| Formula | Symmetry | Case | Theory | Remark | Result | experiment |
|---|---|---|---|---|---|---|
| Al4GaNP4 | Imm2 | uniaxially strained by +1% along [001] | r2SCAN | - | hole eff. mass (directional harmonic avg.) 0.439 mₑ; strain energy 0.539 meV atom⁻¹; stress along the uniaxial loading direction (positive for tension) 0.983 GPa | - |
| C4H4Cl2 | P-1 | external pressure of 3 GPa | PBEsol+D3 | doubtful | hole eff. mass (directional harmonic avg.) 2.818 mₑ | - |
| Hg2Zn5Te7 | I-4m2 | - | PBEsol | - | elastic Debye temperature θD 191.1 K | - |
| 1T-WS2 | - | - | vdW-DF2 | - | average volume per atom 20.3 A^3/atom | WS2 (R3m): volume 17.74 Å³/atom (diffraction) |
| C12H30I4N2 | C2/m | external pressure of 1.5 GPa | r2SCAN | - | softest optical mode frequency at q = 0 (negative if unstable) 25.86 cm⁻¹; relative permittivity εr (electronic contribution, averaged over directions) 3.546; mean long-wavelength refractive index 1.883 | - |
| W2Fe3Si | P6_3/mmc | uud state | PBEsol | - | average nearest-neighbor distance 2.442 Å | - |
| KYZnCl6 | P312 | - | PBEsol | - | softest optical mode frequency at q = 0 (negative if unstable) 46.24 cm⁻¹; relative permittivity εr (electronic contribution, averaged over directions) 2.871; mean long-wavelength refractive index 1.694; optical anisotropy Δn (ne − no) -0.123 | - |
| MgCdSe2 | P-3m1 | - | r2SCAN | - | computed band gap 1.21 eV | - |
| CsCl-type PuS | - | - | PBEsol | - | bulk modulus 94 GPa | PuS (Fm-3m): bulk modulus 119 GPa |
| Hf3Zr2VN6 | P3m1 | +2% (0001) biaxial strain | HISS | - | computed band gap 0.00 eV | - |
| RhSbS | Pmn2_1 | fixed RhAsS cell | r2SCAN | - | polycrystalline shear modulus in the Voigt-Reuss-Hill approximation 82.64 GPa; Hill Young's modulus EH 221.7 GPa; VRH Poisson's ratio 0.342; polycrystalline longitudinal elastic wave velocity vl 6.377 km s⁻¹; polycrystalline transverse sound velocity 3.128 km s⁻¹ | - |
| Ta3NbFe4Co4Ga4 | P-43m | (111) plane strained biaxially by +3%, remaining dimensions unchanged | PBEsol | - | average DOS within approximately ±0.4 eV of the Fermi level 0.645 states/eV per atom; near-EF spin polarization 47.71 %; maximum atom-resolved spin moment 0.617 μB; average in-plane normal stress (+ tensile, − compressive) 14.01 GPa | - |